Calculated properties

Compound; Symmetry; experimental value; Method; Result
thenardite-type Ag2O4S; -; volume = 13.40 Å³/atom (diffraction); r²SCAN; volume 13.7 Å^3/atom
BaCu2GeS4; P3121, no. 152; BaCu2GeS4 (P31): volume = 21.65 Å³/atom (diffraction); vdW-DF-cx; volume 21.2 Å^3/atom
D022 Al3Ta; -; formation enthalpy = -95.3 kJ/mol, or -0.247 eV/atom (298 K, Knudsen effusion mass spectrometry); BEEF-vdW; enthalpy of formation -0.33 eV/atom
sillenite Bi12GeO20; -; shear modulus = 34.95 GPa (cubic, single crystal, 295 K, Hill average of single-crystal constants, adiabatic, resonance), Young's modulus = 82 GPa, Poisson's ratio = 0.28, C11 = 128.48 GPa (single crystal), C12 = 30.5 GPa (single crystal, 300 K); RPBE; "polycrystalline shear modulus G 16.4 GPa; polycrystalline Young's modulus E 42.9 GPa; isotropic transverse contraction ratio 0.310; single-crystal elastic constant C11 78.4 GPa; single-crystal elastic constant C12 17.1 GPa; single-crystal elastic constant C13 17.1 GPa"